crystal  symmetry  case  experiment  theory  remark  result
HfTiN  Cmmm  -  -  r²SCAN  -  formation energy from the elements -1.4 eV per atom
(001)-oriented As₄Ga₂MgSi surface  I4̄2m  top layer half a layer of Ga, then 2 As  -  r²SCAN  -  scalar surface stress ½ Tr f (positive if tensile) -0.1 N/m
Mg3TeSe2  Cc  interstitial Se  -  r2SCAN+rVV10 with HSE06 band edges  -  spectral width of the emission at T = 300 K (h⁺ capture, initial q = -2) 0.45 eV
(0001)-oriented Al₈C₇Zr surface  R3̄m  top layer Al, then C, Al and C  -  r²SCAN  -  work function Φ 4.1 eV
FGaO  Pmmn  -  -  r2SCAN+rVV10  -  formation energy relative to the convex hull 64 meV/atom; cohesive energy Ec 4.69 eV per atom; theoretical density 5.46 g/cm³
cubic CdTe  -  V_Te  -  r2SCAN+rVV10 with HSE06 band edges  further charges may be stable  E(2+/0) - E_VBM 0.79 eV; E_CBM - E(2+/0) 0.78 eV
CrPS4  C2/m  -  CrPS4 (C2): volume = 20.16 Å³/atom (diffraction)  r2SCAN+rVV10  -  volume 18 Å³ per atom
(001)-oriented O₁₁SrTa₂V₂ surface  Cm  top layer half a layer of SrO₂, then V and 2 O, from the bulk band edges  -  HSE06  -  ionization potential (IP) 6.9 eV